zirconium orthogermanate (ZrGeO4) (P-4m2), in the ZrTiO4 lattice
functional: r²SCAN
computed VBM–CBM gap: 1.21 eV

Cs2SnPbCl6 (P4/mmm), +2% biaxial strain parallel to (001), zero out-of-plane strain
functional: HSE
computed VBM–CBM gap: 1.89 eV

SrCaSn2O6 (P4/mmm)
functional: GGA-PBE
computed VBM–CBM gap: 1.34 eV

Ta3SnO6 (P63/mcm)
functional: GGA-PBEsol
computed VBM–CBM gap: 0.00 eV

ordered Cd0.25Hg0.75Se (P-43m), biaxially strained by -1.5% in the (001) plane
functional: PBEsol0
computed VBM–CBM gap: 0.00 eV

CdNiCl4 (C2/m), uniaxial strain ∥ [010]: +2.4%
functional: PBE0
computed VBM–CBM gap: 5.06 eV

ordered CdS0.5Se0.5 (P-4m2), uniaxial strain ∥ [100]: +1%
functional: GGA-PBE
computed VBM–CBM gap: 0.69 eV

1T-hafnium(IV) selenide (P-3m1)
functional: GW (G₀W₀@PBE)
computed VBM–CBM gap: 0.96 eV
experimental value: band gap = 1.1 eV

trigonal dilithium hexafluorozirconate, biaxially strained by -0.5% in the (0001) plane
functional: PBE0@PBE
computed VBM–CBM gap: 10.37 eV

barium titanium trisulfide (BaTiS3) (P63/mmc)
functional: GGA-PBE
computed VBM–CBM gap: 0.00 eV
experimental value: band gap = 0.27 eV (lowest infrared absorption edge)

HfSn3S3Se5 (Pm), -2.25% biaxial strain parallel to (001), zero out-of-plane strain
functional: r2SCAN+rVV10
computed VBM–CBM gap: 0.00 eV

MgGe2Br6 (P-3m1)
functional: vdW-DF
computed VBM–CBM gap: 2.58 eV

WMo3S12 (Pm)
functional: LDA
computed VBM–CBM gap: 0.59 eV

Zn2HfSnO6 (R3), pressurized to 16 GPa
functional: HSE06@PBE
computed VBM–CBM gap: 5.06 eV

PbFe2TiO6 (R3)
functional: PBE+U
computed VBM–CBM gap: 1.61 eV

Fe5Co4Ni (R-3m), biaxially strained by +2.25% in the (0001) plane
functional: rSCAN
computed VBM–CBM gap: 0.00 eV

K5AgS3 (P-62m), biaxially strained by +1.5% in the (0001) plane
functional: r²SCAN
computed VBM–CBM gap: 1.49 eV

CdF2 (P42/mnm)
functional: PBEsol+D3(BJ)
computed VBM–CBM gap: 2.84 eV
experimental value: CdF2 (Fm-3m): band gap = 8.0 eV (approximate)

ZrTi2VSi4 (Pmmm), [100]–[010] shear strain: +1.5%
functional: GGA-PBE
computed VBM–CBM gap: 0.00 eV

Ti2NbVN4 (C2/m), biaxially strained by +1.2% in the (001) plane
functional: GGA-PBEsol
computed VBM–CBM gap: 0.00 eV

TiGe (P63/mmc), initialized in the P63/mmc phase
functional: GGA-PBEsol
computed VBM–CBM gap: 0.00 eV

Ga2HfZrP4F2 (Imm2), at 4 GPa
functional: PBE0
computed VBM–CBM gap: 1.01 eV

Na2Li2OTe (R-3m)
functional: revPBE+D3(BJ)
computed VBM–CBM gap: 0.73 eV

MnFe2Al (I4/mmm)
functional: HSE
computed VBM–CBM gap: 0.25 eV